Calculated properties

Compound	Symmetry	Case	Theory	Calculated band gap [eV]	experiment
3R-MoSe2	R3m	+1% biaxial strain in the (0001) plane	r2SCAN	0.82	MoSe2 (R3m): optical gap = 1.54 eV (nanostructure, 1 layer, photoluminescence)
MoPt2	Immm	+3% shear strain between [001] and [010]	PBEsol	0.00	-